Calculated properties

| compound | symmetry | system | method | remark | result | measured |
|---|---|---|---|---|---|---|
| ordered Ge0.5Si0.5O2 | P21 | +0.8% axial strain in the [001] direction | PBEsol | - | average electron effective mass 0.56 m_0 | - |
| spinel Fe2MnO4 | Fd-3m | - | LDA | - | total magnetic moment per atom 0.71 μ_B/atom | saturation moment per atom 0.714 μB (spinel) |
| La2Si2O7 | Fd-3m | -2.4% uniaxial strain along [001] | r2SCAN+rVV10 | - | E_strain 4.633 meV per atom; tension-positive uniaxial stress -5.443 GPa | - |
| PdFe | Pm-3m | - | PBEsol | not the ground state | mean atomic volume 13.5 A^3/atom | - |
| AlBiH6 | Fm-3m | - | PBEsol | - | unit-cell parameter a 7.686 angstrom; crystal density 3.541 g/cc; mean NN distance 1.797 angstrom | - |
| Al8Mn4Eu | I4/mmm | - | PBE+U | - | largest single-site spin moment (m_max) 6.660 μB | - |
| ordered ZrS1.5Se0.5 | - | two-dimensional crystal | PBEsol | - | mean 2D Young's modulus 67.92 N/m | - |
| wurtzite GaSb | - | +1.2% axial strain in the [11-20] direction | PBEsol | - | E_strain 0.877 meV per atom; tension-positive uniaxial stress 0.920 GPa | - |
| ordered Hf0.5Zr0.5Se2 | C2/m | - | PET-OMat-S+D3(BJ) (machine-learned potential) | - | softest optical mode frequency at q = 0 (negative if unstable) 63.07 cm-1 | - |
| ReHfS2Te2 | Imm2 | - | PBE | - | mean atomic volume 25.1 A^3/atom | - |
| Y2Sc3N5 | R-3m | - | PET-OMat-S (machine-learned potential) | - | elastic stiffness c44 128.4 GPa; Poisson's ratio (Voigt–Reuss–Hill average) 0.200; aggregate compressional wave velocity VP 8.353 km s⁻¹; transverse wave speed cT in a polycrystalline solid 5.114 km s⁻¹; Debye temperature (elastic) 718.7 K | - |
| Hf3Si3N8 | R3 | +1.12% [0001]/[1-100] shear strain | PBEsol | - | average electron effective mass 1.00 m_0 | - |
| GaAl3N4 | Cm | -1.5% biaxial strain in the (001) plane | PET-OMAD-S (machine-learned potential) | - | mean atomic volume 10.5 A^3/atom | - |
| ordered Mg0.5Zn0.5O | Cmmm | (001)-plane biaxial strain: +0.8% | HSE06@PBE | - | calculated minimum direct energy gap 3.688 eV | Mg0.5Zn0.5O (alloy, P63mc): band gap 4.5 eV (film) |
| SbVC2 | - | two-dimensional crystal, in-plane εxx = εyy = -1.2% | PBEsol | doubtful | ionization potential (IP) 6.04 eV | - |
| SnPbO2S | Amm2 | - | PBE | - | formation enthalpy -0.87 eV/atom | - |
| Pb2CGe | P-4m2 | - | PET-OMat-S (machine-learned potential) | - | mean atomic volume 26.1 A^3/atom | - |
| MnCoNi6 | Pmm2 | - | MACE-MPA-0 (machine-learned potential) | without LO-TO splitting | ω_max(Γ) 270 cm-1 | - |
| Ni3CoSi4 | R3 | (0001)-plane biaxial strain: +1.5% | PBE | - | D(E) averaged from about 0.2 eV below to about 0.2 eV above EF 0.325 states/eV per atom; E_strain 4.580 meV per atom; half-trace of the in-plane stress tensor (compression negative) 4.339 GPa | - |
| MgZn2HgSe4 | Pmm2 | -0.5% biaxial strain in the (001) plane | PBE | - | softest optical mode frequency at q = 0 (negative if unstable) 28.54 cm-1 | - |
| Cu2YGe2 | I4/mmm | - | PET-OMat-S (machine-learned potential) | - | formation enthalpy -0.52 eV/atom | - |
| PtCu5 | P4/mmm | on the lattice of NiCu5 | PBE | - | calculated energy gap 0.00 eV | - |
| ordered W0.5Mo0.5S2 | P-6m2 | (0001)-plane biaxial strain: +3% | PBE0 | - | calculated energy gap 1.50 eV | unstrained W0.5Mo0.5S2 (alloy, P63/mmc): band gap 1.4 eV (photoluminescence at ambient conditions) |
| Cs4PCl | P-6m2 | - | PBE | - | formation enthalpy -0.69 eV/atom | - |